First-principles data

At the TM level, RbNaMgO₂ (C2/c) (+1.5% biaxial strain parallel to (001)) shows a cell volume per atom of 16 Å³/atom.
According to SevenNet-l3i5 (machine-learned potential), Ni₅Ge (Cmmm) has an E_f of -0.2 eV per atom.
According to r²SCAN, Ni4Au (R-3m) (at 4 GPa) has a unit-cell edge length a of 2.604 Å, a c-axis lattice parameter of 30.71 Å, a mass per unit volume of 11.93 g/cc, a mean nearest-neighbor separation of 2.456 Å, a minimum distance from Ni to its nearest neighbors of 2.419 Å and a largest Ni–ligand distance in the first coordination shell of 2.719 Å.
At the HSE level, ZrPtO4 (I41md) (remark: without LO-TO splitting) shows a highest-frequency Γ mode without LO–TO splitting of 786 cm^-1.
At the rev-vdW-DF2 level, PtTe (R-3m) (uniaxial [1-100] strain of +2.4%) shows a cell volume per atom of 24 Å³/atom. When unstrained PtTe (R-3m) is measured, the volume is 22.65 Å³/atom (diffraction).
According to PET-OMAD-S (machine-learned potential), Ni3In2Se2 (R-3m) (-2.25% biaxial strain in the (11-20) plane, other dimensions held) has an E_strain of 10.81 meV per atom and an avg. in-plane stress (+ = tension) of -4.963 GPa.
At the r²SCAN level, WPt₂ (Immm) (+2% biaxial strain parallel to (001)) shows a cell volume per atom of 16 Å³/atom.
According to r²SCAN, Ba₂CrNbS₆ (Fm-3m) (remark: not the ground state) has a highest Γ-point phonon frequency of the simulation cell of 440.2 cm^-1 and a largest local magnetic moment (spin contribution) of 2.733 μ_B.
At the HISS level, ZrIr₂In (I4/mmm) shows a N(E) within ~0.2 eV of EF of 0.179 states/eV per atom and a Fermi velocity averaged over the Fermi surface of 10.66 10⁵ m/s.
According to HISS, La₂Ni₂Al (Immm) has a computed VBM–CBM gap of 0.0 eV.
At the HSE level, IrPtCuGa (F-43m) shows a frequency of the lowest Γ-point optical mode (negative values denote imaginary frequencies) of 136.7 cm^-1.
According to r²SCAN+D3(BJ), Bi3S3O2 (I4/mmm) has a unit-cell edge length a of 3.933 Å, a c-axis lattice parameter of 42.43 Å, a mass per unit volume of 7.642 g/cc, a mean nearest-neighbor separation of 2.401 Å, a minimum distance from Bi to its nearest neighbors of 2.335 Å and a largest Bi–ligand distance in the first coordination shell of 2.806 Å. Experimentally, it has a = 3.967, c = 41.285 Å (diffraction).
According to HSE, Bi₂ScAlO₆ (R3) (+1.5% biaxial strain parallel to (0001)) has a computed Eg (direct) of 4.190 eV.
According to HSE, BaPbMo₂O₆ (Fm-3m) has a cell volume per atom of 13 Å³/atom.
At the LC-ωPBE level, Li2SrI4 (C2/m) shows a computed VBM–CBM gap of 9.9 eV.
At the WC level, delafossite CuAlO₂ (R-3m) shows a computed VBM–CBM gap of 1.9 eV.